Computed values

Calculations on W substituting for Ge in GeAs2Te4 (R-3m) (1 in 4) with PBE0 (remark: doubtful: the moment doesn't fit the electron count, so bands are partly filled on this k-mesh) yield a theoretical largest energy gap near the Fermi level of 0.351 eV, a theoretical ε(lowest unoccupied) − ε(highest occupied) of 0.000 eV, a total spin magnetic moment of the cell of 3 Bohr magnetons and a maximum local spin moment of 2.085 Bohr magnetons.
Calculations on a neutral Pb-on-Sn antisite in CaPbSn2O6 (Amm2) (30-atom cell) with PBEsol (remark: doubtful: the cell isn't fully relaxed) yield a theoretical largest energy gap near the Fermi level of 1.365 eV and a theoretical ε(lowest unoccupied) − ε(highest occupied) of 1.365 eV.
With r2SCAN, we obtain for rhombohedral ordered Ba0.5Sr0.5Cl2 (R-3m) a theoretical largest energy gap near the Fermi level of 5.942 eV and a theoretical ε(lowest unoccupied) − ε(highest occupied) of 5.942 eV.
Calculations on a Se-on-S substitution (site 1 of 4) in monoclinic ordered W0.5Mo0.5S2 (Cm) (substituted fraction x = 1/24) with r2SCAN+D3(BJ) yield a theoretical largest energy gap near the Fermi level of 1.026 eV and a theoretical ε(lowest unoccupied) − ε(highest occupied) of 1.026 eV. Experiment gives undoped W0.5Mo0.5S2 (alloy, P63/mmc) a band gap of 1.4 eV (photoluminescence at ambient conditions).
Calculations on a neutral Sr-site vacancy (6-fold site) in rhombohedral HfSr4O6 (R-3c) (calculated in a cell of 44 atoms) with PBEsol yield a theoretical largest energy gap near the Fermi level of 3.895 eV and a theoretical ε(lowest unoccupied) − ε(highest occupied) of 0.000 eV.
With DD-RSH-CAM, we obtain for a neutral S interstitial in BaLaCuS2Se (Cmcm) (36-atom cell) a theoretical largest energy gap near the Fermi level of 2.832 eV and a theoretical ε(lowest unoccupied) − ε(highest occupied) of 2.832 eV.
Calculations on a Gd-on-Y substitution in A-type yttrium oxide (substituted fraction x = 1/18) with r2SCAN yield a theoretical largest energy gap near the Fermi level of 4.642 eV and a theoretical ε(lowest unoccupied) − ε(highest occupied) of 4.642 eV. Experiment gives undoped Y2O3 (Ia-3) a band gap of 5.6 eV (approximate value).
With SOGGA11, we obtain for rhombohedral PbCaNa2Cl6 (R3) a theoretical largest energy gap near the Fermi level of 5.001 eV and a theoretical ε(lowest unoccupied) − ε(highest occupied) of 5.001 eV.
Calculations on rhombohedral B2PSb (R3m) with r2SCANh yield a theoretical largest energy gap near the Fermi level of 0.917 eV and a theoretical ε(lowest unoccupied) − ε(highest occupied) of 0.917 eV.
With PBEsol0, we obtain for a Ga-on-In substitution (site 5 of 6) in monoclinic ordered In0.75Al0.25P0.625Sb0.375 (Pm) (substituted fraction x = 1/12) a theoretical largest energy gap near the Fermi level of 0.860 eV and a theoretical ε(lowest unoccupied) − ε(highest occupied) of 0.860 eV.
Calculations on Sn substituting for Zr in monoclinic ZrO2 (P21/c) (1 in 8) with HISS yield a theoretical largest energy gap near the Fermi level of 5.965 eV and a theoretical ε(lowest unoccupied) − ε(highest occupied) of 5.965 eV. When undoped ZrO2 (monoclinic, P21/c) is measured, the band gap is 5.83 eV (direct).
Calculations on Pd substituting for Cd in Cu2CdSiS4 (Pmn21) (1 in 4) with LDA yield a theoretical largest energy gap near the Fermi level of 0.946 eV and a theoretical ε(lowest unoccupied) − ε(highest occupied) of 0.000 eV. Measurements on undoped Cu2CdSiS4 (orthorhombic, Pmn21) find a band gap of 2.45 eV.